DFT-PBE run on rhombohedral In2O3, Hg on the In site, 1 in 12 finished: net spin moment of the cell = 1 μB, largest spin moment on one atom = 0.130 μB
DFT (r2SCAN) run on InGaAlP3 [Imm2] finished: bulk modulus = 81 GPa
DFT-PBE run on Ag [#225], (1 1 1) surface, 16.8 Å film finished: mean distance to the nearest neighbour = 2.920 Å, distance between the film's outermost nuclei = 14.29 Å, shortest distance between two atoms = 2.918 Å
optB86b-vdW run on TaSe2 [#194], 2D sheet, 4 layers finished: cleavage energy = 0.4 J/m2
DFT (r2SCAN) run on MgZn2O3 [#25], Ag on the Zn site (site 3 of 3), 12.5% Ag finished: lattice constant a = 3.240 Å, lattice constant b = 9.724 Å, lattice constant c = 4.608 Å, mean distance from the doped site to its 4 nearest neighbours = 2.207 Å, change in volume per atom = 2.518 %
WC run on YPtBi [#160], neutral O at an interstitial site, under -1.5% of biaxial strain in the (111) plane, 24-atom cell finished: theoretical gap between filled and empty levels = 0.000 eV
PBE+D3 run on Al2PAs [#156], (11-20) surface, 7.9 Å film (remark: doubtful: it includes the strain energy of another functional's geometry) finished: surface energy = 0.9 J/m2
DFT-PBE run on AlIn3P4 [#215], neutral Li at an interstitial site, 32-atom cell finished: theoretical widest gap near the Fermi level = 1.082 eV, theoretical gap between filled and empty levels = 0.000 eV; vs experiment: AlIn3P4 (alloy, P63mc): band gap = 2.05 eV (nanostructure, 300 K, cathodoluminescence)
SevenNet-l3i5 (machine-learned potential) run on Li2PbGeSe4 [I-4], Sn substituting for Pb, 1 in 4 finished: substitution energy = 0.4 eV
DFT-PBEsol run on Al3P2As [#44], Cd on the Al site (next to 2 As and 2 P), 1 in 15 finished: substitution energy = 1.8 eV
PBE0@PBE run on rhombohedral BiI3 [R-3], sheet, 2 layers finished: ionization energy = 7.3 eV; vs experiment: BiI3 (R-3): ionisation energy = 6.3 eV (film, ultraviolet photoelectron spectroscopy)
PBE+D3(BJ) run on TiSSe [P3m1], sheet, 4 layers finished: density of states within about 0.2 eV of the Fermi level = 0.243 states/eV per atom
DFT (LDA) run on rutile WO2 [P42/mnm], (001) surface, 9.3 Å film finished: density of states within about 0.2 eV of the Fermi level = 0.310 states/eV per atom
HSE06@PBE run on Si-I finished: theoretical widest gap near the Fermi level = 1.153 eV, theoretical gap between filled and empty levels = 1.153 eV; vs experiment: band gap = 1.12 eV (adamantine, 300 K)
DFT-PBE run on Co2RhAl3 [P-3m1] (remark: doubtful) finished: density of states within about 0.4 eV of the Fermi level = 0.405 states/eV per atom
DFT-PBEsol run on Ce2BiO2 [I4/mmm] finished: volume = 20 Å³/atom; vs experiment: volume = 22.35 Å³/atom (diffraction)
DFT-PBEsol run on perovskite BaZrS3 [#62], (0 0 1) surface, 6.9 Å film finished: theoretical smallest direct gap = 1.612 eV; vs experiment: bulk BaZrS3 (orthorhombic perovskite, Pnma): band gap = 1.96 eV (single crystal, 80 K, photoluminescence)
MS2 run on Al3PAs2 [#119], neutral vacancy on the P sublattice, 30-atom cell, from the pure elements (remark: doubtful: it includes the strain energy of another functional's geometry) finished: formation energy = 4.9 eV
DFT (LDA) run on GeSi7 [R3m], As substituting for Ge, under +1% of biaxial strain in the (0001) plane ({111} on the underlying cubic axes), 1 in 4 finished: substitution energy = 0.3 eV
DFT-PBEsol run on Cd2SeS [Cm] finished: elastic Debye temperature = 196.7 K
DFT-PBE run on NbWS4 [#187], Ta on the Nb site, 1 in 4 (remark: doubtful: it includes the strain energy of another functional's geometry) finished: substitution energy = -0.2 eV
revPBE run on InGaAsSb [#160], neutral vacancy on the Sb sublattice, 28-atom cell, from the pure elements (remark: doubtful: it includes the strain energy of another functional's geometry) finished: formation energy = 2.7 eV
HSE06@PBE run on GeO2 [#96], (0 0 1) surface, 5.5 Å film finished: ionization energy = 9.5 eV
DFT-PBE run on In2Ga6P6AsSb [#8] finished: energy of mixing from In8P6AsSb and Ga8P6AsSb in the Cm structure = 20.52 meV/atom